We ran DFT (LDA) on monoclinic HfY2SiO7 (#8) (-0.5% uniaxial strain along [001]) and found that its electron effective mass is 0.48 m_0.

When Sn2SiGe3 (P3m1) is calculated with PET-OMat-S (machine-learned potential), the ΔH_f is 0.07 eV atom⁻¹.

We ran DFT-PBE on rhombohedral AlY2ScO6 (#146) and found that its average volume per atom is 12.4 Å³/atom.

When tetragonal SnSi4Ge5 (#82) (+1.6% uniaxial strain along [001], other dimensions held) is calculated with GFN1-xTB (tight binding), the harmonic average of the effective mass of holes over crystal directions is 0.159 m_0, the E_strain is 2.116 meV/atom and the uniaxial stress (tension positive) is 1.752 GPa.

When Y2Ni2BiSb (R3m) (-3% biaxial strain in the (0001) plane) is calculated with DFT-PBEsol, the E_strain is 22.36 meV/atom and the half-trace of the in-plane stress tensor (compression negative) is -5.766 GPa.

We ran DFT-PBEsol on monoclinic SiGe5N8 (#6) (remark: without LO-TO splitting) and found that its ω_max(Γ) is 936 cm-1.

When cubic MoO3 (#221) (on the lattice of ReO3) is calculated with DFT-r2SCAN, the Θ_D (elastic) is 743.1 K. Experimentally, unstrained MoO3 (Pnma) has a Debye temperature of 340 K (calorimetric, specific heat).

When hexagonal AgMgC2 (#187) (at 6 GPa) is calculated with DFT (LDA), the density of states within about 0.2 eV of the Fermi energy is 0.279 states/eV per atom and the average Fermi velocity is 8.080 10⁵ m/s.

When monoclinic Al2ScBiO6 (#14) is calculated with SevenNet-0+D3(BJ) (machine-learned potential), the average volume per atom is 12.0 Å³/atom.

We ran DFT-r2SCAN on orthorhombic NiFeB2 (#38) (+2.25% shear strain between [001] and [010]) and found that its calculated bandgap is 0.00 eV.

We ran LAK on a 2D sheet of Pt3SSe5 (remark: doubtful) and found that its VBM depth below vacuum is 6.27 eV.

We ran DFT-PBE on cubic Cr4AlCuS8 (#216) (at 12 GPa) and found that its density of states within about 0.4 eV of the Fermi energy is 0.156 states/eV per atom, its degree of spin polarisation around E_F is 23.91 % and its maximum site-projected spin moment is 2.852 μ_B. As measured, Cr4AlCuS8 (F-43m) at ambient pressure has an ordered moment of 2.2 μB (for Cr, 2 K, powder neutron diffraction).

When Ge4Si5C5 (Cm) (-3.6% uniaxial strain along [100], other dimensions held) is calculated with DFT-PBE, the density of states within about 0.4 eV of the Fermi energy is 0.150 states/eV per atom.

When monoclinic Ge15Si (#6) (at 1 GPa) is calculated with Tersoff (force field), the average volume per atom is 22.2 Å³/atom.

When rhombohedral Al2GaInO6 (#146) (-3.6% biaxial strain in the (0001) plane) is calculated with MACE-MPA-0 (machine-learned potential), the E_strain is 39.20 meV/atom and the half-trace of the in-plane stress tensor (compression negative) is -18.45 GPa.

We ran DFT-PBE on tetragonal CdHgSeTe (#123) and found that its calculated bandgap is 0.00 eV.